Simulation summary

When LiFe5O8 [R3m] (pH: 14) is calculated with a Pourbaix diagram (r2SCAN+U, with tabulated energies of ions and oxides), the Pourbaix decomposition energy at pH 14 and 1.5 V is 0.04 eV atom⁻¹, the fraction of atoms, not counting oxygen and hydrogen, that pass into solution or the gas phase at pH 14 and a potential of 1.5 V is 17 % and the volume ratio of oxygen-containing solid products to the parent phase at pH 14 and 1.5 V is 0.9.